compound	symmetry	case	theory	remark	result	measured
α-titanium trichloride	-	two-dimensional (2D) nanosheet, 1 layer thick	r2SCAN+D3(BJ)	doubtful: the run may have ended in a false, metastable or unconverged electronic or spin state	vacuum work function 5.40 eV	-
rubidium sodium chromium fluoride (Rb2NaCrF6)	#225	-	r2SCAN+rVV10	-	maximum atom-resolved spin moment 2.548 μ_B	-
Sc2SbTe	P4/mmm	Se substituting for Te, 1 in 8	r2SCAN meta-GGA	-	ΔE_sub -0.95 eV	-
CdHg2SSe2	#8	arsenic dopant on a sulfur site (As_S), sublattice concentration 1/6	r2SCAN meta-GGA	-	length of lattice vector a 7.426 Å; b lattice parameter 12.89 Å; c-axis length 7.074 Å; average of the 4 shortest interatomic distances from the doping site 2.569 Å; per-atom volume change ΔV/V0 0.434 %	-
titanium aluminum oxide (Ti2AlO)	#194	neutral titanium-on-aluminum antisite defect (Ti_Al), 32-atom simulation cell, with respect to the elemental phases	SevenNet-0 (machine-learned potential)	-	energy of formation 0.10 eV	-
Y2Ru3Ni intermetallic	#166	-	r2SCAN meta-GGA	-	volume 17.0 Å³/atom	-
LiZrRhSn intermetallic	#216	(110) slab, d_slab = 4.5 Å	HISS+SOC	-	calculated min. direct gap 0.722 eV	-
TiPt3 intermetallic	-	thin film exposing the (100) face, about 8 Å thick, with iridium in place of the outermost platinum	DFT (PBEsol)	-	vacuum work function 4.84 eV	-
Zr2AuAg intermetallic	#123	-	OFR2	doubtful: it includes the strain energy of another functional's geometry	formation energy from the elements -0.26 eV per atom	-
Mg4La5Ag	P4/mmm	neutral Mg-on-Ag antisite, 40-atom cell	r2SCAN meta-GGA	-	mean radial displacement of the defect's first coordination shell (positive outward) 0.085 Å; max. displacement of host atoms 0.117 Å	-
indium manganese fluoride (InMnF3)	#12	-	HISS	not the ground state	magnetic moment per atom 1.00 μ_B/atom	-
delta-Pd2Al3	-	hafnium dopant on an aluminum site (Hf_Al) (6-fold site), sublattice concentration 1/27	HSE06 hybrid DFT	doubtful: it includes the strain energy of another functional's geometry	ΔE_sub 1.07 eV	-
Ni2Cu3Al3 intermetallic	#189	-	MS-PBEl	-	density of states within about 0.4 eV of the Fermi energy 0.297 states/eV per atom	-
Sn4GeTe5	R-3m	-	PET-MAD-S 1.6 (machine-learned potential)	-	bulk modulus B0 39 GPa	Sn0.8Ge0.2Te (alloy, Fm-3m): bulk modulus 36.89 GPa (diamond-anvil synchrotron X-ray diffraction at room temperature)
ordered Sc2S0.5Se2.5	#12	-	MS0	-	density of states within about 0.4 eV of the Fermi energy 0.077 states/eV per atom	-
RhPtGe2	Pmn21	Ru substituting for Rh, 1 in 8	DFT (PBEsol)	-	ΔE_sub 0.72 eV	-
PbClI	P3m1	sheet, 2 layers	vdW-DF-cx	-	cleaving energy 0.27 J m-2	-
Nb2Fe intermetallic	#139	(100) slab, d_slab = 4.7 Å	HSE06 hybrid DFT	-	calculated energy band gap 0.00 eV	-
MnCo5Ga2 intermetallic	#139	-	HSE06 hybrid DFT	-	density of states within about 0.2 eV of the Fermi energy 0.273 states/eV per atom; spin polarization near EF -7.87 %; maximum atom-resolved spin moment 3.617 μ_B	-
gold gallium selenide (AuGaSe2)	#84	neutral selenium vacancy (V_Se), 32-atom simulation cell, with respect to the elemental phases	r2SCAN+D3(BJ)	-	energy of formation 1.75 eV	-
MoB3	R-3m	-	r2SCAN meta-GGA	-	density of states within about 0.4 eV of the Fermi energy 0.112 states/eV per atom	-
CrIr4	I4/m	(001) surface, 3.8 Å film	LDA+SOC	doubtful	magnetic moment per atom 0.47 μ_B/atom	-
ordered Al0.75Ga0.25P0.25Sb0.75	#6	-	r2SCAN meta-GGA	-	Ga4PSb3–Al4PSb3 mixing energy (R3m endmembers as reference) 15.92 meV/atom	-
Na3Sr3Sb2Bi	P-62m	-	HSE06 hybrid DFT	-	volume 32.4 Å³/atom	-